Calculations on Y2GeSiO7 (space group Cm) with MACE-MPA-0 (machine-learned potential) yield a lowest Γ-point phonon frequency excluding acoustic modes (imaginary reported as negative) of 98.35 cm-1. With DFT (PBEsol), we obtain for Cu2ZrSiO6 (space group R3) (remark: doubtful) a net spin moment of 0.20 μB per atom. Calculations on AsGaSc2N4 (space group Pm) with DFT (PBEsol) yield an electron effective mass of 0.47 m_e. With LAK, we obtain for Hf2TiC3 (space group Immm) an average DOS within approximately ±0.2 eV of the Fermi level of 0.114 states/eV per atom. With DFT (PBE), we obtain for TiW2NbO8 (space group Pmmm) a Debye temperature derived from elastic moduli of 550.8 K. Calculations on NbVS2Se2 (space group P3m1) (external pressure of 1.5 GPa) with DFT (LDA) yield a net spin moment of 0.13 μB per atom. With DFT (PBEsol), we obtain for a sheet of MoTe4Br (remark: without LO-TO splitting) a highest optical phonon frequency at Γ of 287 cm-1. With DFT (PBE), we obtain for CsGaOS (space group Pmm2) (on the lattice of CsGaOSe) an average DOS within approximately ±0.2 eV of the Fermi level of 0.087 states/eV per atom. Calculations on Hf3N4 (trihafnium tetranitride) (space group I-43d) with PET-OMAD-S (machine-learned potential) yield a cell volume per atom of 15.0 Å3/atom. With DFT (PBE), we obtain for ilmenite-type magnesium metastannate (space group R-3) an electron effective mass of 0.28 m_e. Calculations on GdOsB2 (space group Pnma) with PBE+U yield a calculated band gap on the k-point mesh, which may exceed the true gap (0 if below 0.1 eV) of 0.00 eV. With DFT (PBE), we obtain for TiTaAl4 (space group Amm2) a formation energy from the elements of -0.34 eV per atom. Calculations on Au3Mg2 (space group P-3m1) with DFT (PBEsol) yield a cell volume per atom of 19.6 Å3/atom. Calculations on w-boron nitride ([1-100] axis strained uniaxially by -1.2%) with HSE06@PBE yield a calculated lowest direct band-gap energy E_dir of 9.960 eV. When BN (hexagonal (layered), P63/mmc) is measured, the smallest direct gap is 6.42 eV (film, 300 K, photocurrent excitation spectroscopy). With r2SCAN+rVV10, we obtain for TlLiI2 (space group P4/mmm) a harmonic mean of the directional hole effective masses of 0.493 m_e. With DFT (PBEsol), we obtain for wurtzite magnesium telluride (uniaxial ε_[1-100] = +3%, ε_⊥ = 0) a harmonic mean of the directional hole effective masses of 0.437 m_e, an E_strained − E_unstrained of 4.766 meV/atom and a tension-positive uniaxial stress of 1.532 GPa. With DFT (PBE), we obtain for K2CuSb (space group Cmcm) an electron effective mass of 0.42 m_e. With DFT (PBE), we obtain for NaWO2 (space group R-3m) an average DOS within approximately ±0.2 eV of the Fermi level of 0.231 states/eV per atom and an avg. Fermi velocity v_F of 6.938 10⁵ m/s. With rigid-ion Morse (force field), we obtain for MnGeO3 (manganese metagermanate) (space group R3c) (remark: doubtful) a lowest Γ-point phonon frequency excluding acoustic modes (imaginary reported as negative) of 10.83 cm-1. Calculations on kyanite (Al2SiO5) ([001] axis strained uniaxially by +3%) with DFT (PBE) yield a unit-cell parameter a of 5.594 Å, a b-axis length of 7.181 Å, a c of 8.173 Å, a mass density of 3.492 g/cm^3, a mean nearest-neighbour (NN) spacing of 1.740 Å and a minimum first-shell coordination distance d_min of O of 1.640 Å. In experiments on Al2SiO5 (P-1), a = 7.12, b = 7.848, c = 5.574 Å (single crystal, single-crystal X-ray diffraction, on the paper's own axes). In experiments on unstrained Al2SiO5 (kyanite, P-1), the density is 3.67 g/cm³ (293 K). With DFT (PBEsol), we obtain for Cs2AgYCl6 (space group Fm-3m) an electron effective mass of 0.37 m_e. Calculations on Mg3SbBi (space group P3m1) (+1.6% biaxial strain in the (0001) plane) with DFT (PBEsol) yield an E_strained − E_unstrained of 3.784 meV/atom and a mean in-plane normal stress in the tension-positive convention of 1.359 GPa. With DFT (PBEsol), we obtain for SrHfSb2Te2 (space group P4mm) a cell volume per atom of 27.6 Å3/atom. Calculations on CuAu-I Ga0.5Al0.5As ([100] axis strained uniaxially by +3%) with PBE+D3(BJ) yield an electron effective mass of 0.15 m_e. With PET-MAD-S 1.6 (machine-learned potential), we obtain for ordered K0.5Na0.5I (space group R-3m) (+3% equibiaxial strain in (0001), other strain components zero) a lowest Γ-point phonon frequency excluding acoustic modes (imaginary reported as negative) of 47.99 cm-1. With hybrid DFT (HSE06), we obtain for CsBa2AsBr2 (space group P-6m2) (+1.5% biaxial strain in the (0001) plane, other dimensions held) a calculated lowest direct band-gap energy E_dir of 1.502 eV. Calculations on HfTi2VO8 (space group Pmmm) with DFT (PBEsol) yield a spin polarization near E_F of 92.35 % and a largest local magnetic moment (spin contribution) of 0.798 μ_B. Calculations on CuInO2 (copper indium oxide) (space group P4mm) with DFT (PBEsol) yield an average DOS within approximately ±0.2 eV of the Fermi level of 0.356 states/eV per atom and an avg. Fermi velocity v_F of 4.966 10⁵ m/s. With WC, we obtain for Na2Mn3TaO8 (space group R-3m) (remark: not the ground state) an average DOS within approximately ±0.4 eV of the Fermi level of 0.438 states/eV per atom, a spin polarization near E_F of 84.98 % and a largest local magnetic moment (spin contribution) of 3.706 μ_B. Calculations on Ti2WNiSi4 (space group Pm) with DFT (PBEsol) yield a cell volume per atom of 13.7 Å3/atom. With PBE+D3(BJ), we obtain for NbWSe4 (space group P-6m2) a cell volume per atom of 20.3 Å3/atom. Calculations on cotunnite hafnium(IV) oxide (space group Pnma) (external pressure of 1.5 GPa) with DFT (PBE) (remark: without LO-TO splitting) yield a highest optical phonon frequency at Γ of 685 cm-1. When HfO2 (monoclinic, P21/c) at ambient pressure is measured, the highest zone-centre phonon is 774 cm⁻¹ (highest Raman-active mode, Raman spectroscopy).